Calculated properties

AlIn<sub>3</sub>B<sub>2</sub>N<sub>6</sub> in No. 157 was studied in LDA, where its direction-averaged hole mass m<sub>h</sub> (harmonic mean) equals 0.435 m0. Li5VP2O9 in I4/mcm (+1% biaxial strain in the (100) plane, other dimensions held) was studied in GGA-PBE, where its average nearest-neighbor distance equals 1.725 Å, its shortest P–X distance (X in the first shell) equals 1.548 Å and its longest P bond length in the first coordination shell equals 1.569 Å. NbCu in R-3m was studied in SevenNet-l3i5 (machine-learned potential), where its elastic stiffness coefficient c<sub>11</sub> equals 133.3 GPa, its elastic stiffness coefficient c<sub>12</sub> equals 124.7 GPa, its elastic stiffness coefficient c<sub>13</sub> equals 56.53 GPa, its elastic stiffness coefficient c<sub>33</sub> equals 295.7 GPa and its elastic stiffness coefficient c<sub>44</sub> equals 47.10 GPa. SnSi<sub>4</sub>Ge<sub>5</sub> in No. 82 (+2% [100] uniaxial strain) was studied in AM05, where its computed band gap E<sub>g</sub> equals 0.43 eV. cubic Ag<sub>2</sub>O in No. 224 was studied in GGA-PBEsol, where its lattice constant a equals 4.708 Å, its density ρ equals 7.376 g/cm^3 and its average nearest-neighbor distance equals 2.039 Å. In experiments on Ag2O (Pn-3m), a = 4.745 Å (15 K, X-ray powder diffraction) and the density is 7.22 g/cm³ (cubic, 298 K). Rh5Ga2As in Pbam was studied in r²SCAN, where its density of states within about 0.4 eV of the Fermi energy equals 0.518 states/eV per atom. Within GGA-PBEsol, TiZrHfN<sub>3</sub> in No. 156 is found to have a density of states within about 0.4 eV of the Fermi energy of 0.339 states/eV per atom. Sn<sub>2</sub>S<sub>3</sub>Se in No. 156 ((11-20) in-plane biaxial strain of +1.5%) was studied in PBE+D3(BJ), where its lattice constant a equals 3.746 Å, its unit-cell edge length c equals 11.97 Å, its density ρ equals 4.758 g/cm^3, its average nearest-neighbor distance equals 2.610 Å, its shortest Se–X distance (X in the first shell) equals 2.690 Å and its longest Se bond length in the first coordination shell equals 2.708 Å.